Simulation summary

We ran PBEsol on NiCoRu$_2$Si$_8$ (R3m, no. 160) and found that its calculated band gap E$_g$ is 0.00 eV.
We ran PET-OMAD-S+D3(BJ) (machine-learned potential) on LiCaP (P-62m) (+2% biaxial strain in the (0001) plane) and found that its energy relative to the unstrained structure is 4.577 meV/atom and its average in-plane stress (tensile positive) is 2.025 GPa.
We ran LDA (VWN) on NiO (Fm-3m) (+2.4% biaxial strain in the (001) plane) (remark: not the ground state; doubtful) and found that its magnetic moment per atom is 0.00 μB per atom.
When Al$_2$InPAs$_2$ (I-4m2, no. 119) (P = 1 GPa) is calculated with r2SCAN, the cell parameter a is 4.044 angstrom, the cell length c is 17.18 angstrom, the theoretical density is 4.131 g/cc, the mean nearest-neighbour distance is 2.449 angstrom, the minimum distance from As to its nearest neighbors is 2.443 angstrom and the first-shell As bond distance (max.) is 2.594 angstrom.
When Sn$_2$MgSr$_2$BaO$_8$ (P-3m1, no. 164) is calculated with SevenNet-0+D3(BJ) (machine-learned potential), the minimum optical phonon frequency ω$_{min}$ at the Γ point (imaginary modes negative) is -140.4 cm^-1.
We ran PET-OMat-S (machine-learned potential) on CaMg2Al2 (Cm) and found that its ΔE$_f$ is -0.07 eV per atom.
We ran PET-MAD-S 1.6 (machine-learned potential) on Al$_3$ScN$_4$ (Pm-3m, no. 221) (remark: without LO-TO splitting) and found that its highest phonon wavenumber at q = 0 (without LO–TO splitting) is 722 cm^-1.
When SnRuSr$_2$O$_6$ (C2/m, no. 12) is calculated with MACE-MPA-0 (machine-learned potential), the modulus of rigidity (Hill average) is 46.67 GPa, the polycrystalline Young's modulus (Hill) is 126.1 GPa, the isotropic Poisson ratio (VRH) is 0.351, the longitudinal acoustic velocity (polycrystalline average) is 5.749 km s⁻¹, the polycrystalline transverse sound velocity is 2.756 km s⁻¹ and the θ$_D$ from the mean sound velocity is 389.7 K.
When ZnMgO$_2$ (R-3m, no. 166) is calculated with rSCAN, the average volume per atom is 9.5 Å^3/atom.
When Ga$_2$PdAu (Fm-3m, no. 225) is calculated with PBE, the calculated band gap E$_g$ is 0.00 eV.
We ran PW91 on dhcp cobalt metal and found that its average DOS within approximately ±0.2 eV of the Fermi level is 0.910 states/eV per atom, its average v$_F$ is 3.317 10⁵ m/s, its spin polarisation of the electronic states near the Fermi level is -66.94 % and its maximum local spin moment is 1.647 Bohr magnetons. In the lab, Co (phase not stated) shows an ordered moment of 1.71 μB (for Co, spin moment, 3d plus 4s, neutron diffraction).
When iron monosilicide (P2$_1$3, no. 198) (constrained to the RuSi lattice) is calculated with LDA, the magnetic moment per atom is 0.45 μB per atom. When unstrained FeSi (phase not stated) is measured, the saturation moment per atom is 0.1 μB (5 K, disordered alloy, per Fe atom, magnetisation measurements).
When V$_6$CN$_2$ (P312, no. 149) is calculated with r2SCAN, the average DOS within approximately ±0.2 eV of the Fermi level is 0.464 states/eV per atom.
We ran PBEsol on NiPdGeSi (Pm, no. 6) (+3% equibiaxial strain in (001)) and found that its average DOS within approximately ±0.2 eV of the Fermi level is 0.258 states/eV per atom, its energy relative to the unstrained structure is 16.45 meV/atom and its average in-plane stress (tensile positive) is 6.072 GPa.
When Cu$_5$MnTm (Pnma, no. 62) is calculated with PBE, the average volume per atom is 14.7 Å^3/atom.
When Ca2TiSnO6 (P4mm) is calculated with WC (remark: doubtful: it includes the strain energy of another functional's geometry), the ΔE$_f$ is -2.68 eV per atom.
We ran LDA on tungsten silicide (Fm-3m, no. 225) and found that its average volume per atom is 16.4 Å^3/atom. Measurements on WSi2 (I4/mmm) find a volume of 13.48 Å³/atom (diffraction).
We ran MACE-MPA-0 (machine-learned potential) on Ba2CeSnO6 (P4/mmm) and found that its average volume per atom is 16.2 Å^3/atom.
We ran PBEsol on Zn$_4$PbSe$_5$ (I4/mmm, no. 139) (P = 6 GPa) and found that its average volume per atom is 19.1 Å^3/atom.
When BiLiCd (P4/nmm, no. 129) is calculated with r2SCAN, the minimum optical phonon frequency ω$_{min}$ at the Γ point (imaginary modes negative) is 33.58 cm^-1.
We ran r2SCAN+D3(BJ) on Al$_4$B$_4$N$_7$P (Pmm2, no. 25) and found that its orientationally averaged effective hole mass (harmonic average) is 1.099 m_0.
We ran r2SCAN on HfZr$_3$O$_8$ (P4/mmm, no. 123) (P = 3 GPa) and found that its m$_e$* is 0.89 m_0.
When YAlN2 (R3m) (at 1.5 GPa) is calculated with mBJ, the calculated band gap E$_g$ is 3.19 eV.
We ran PBE on AgNS$_3$ (R3c, no. 161) and found that its theoretical density is 3.816 g/cc, its mean nearest-neighbour distance is 1.873 angstrom, its cell parameter a is 5.767 angstrom, its cell length c is 19.77 angstrom and its average S-site bond length (first coordination sphere) is 1.692 angstrom.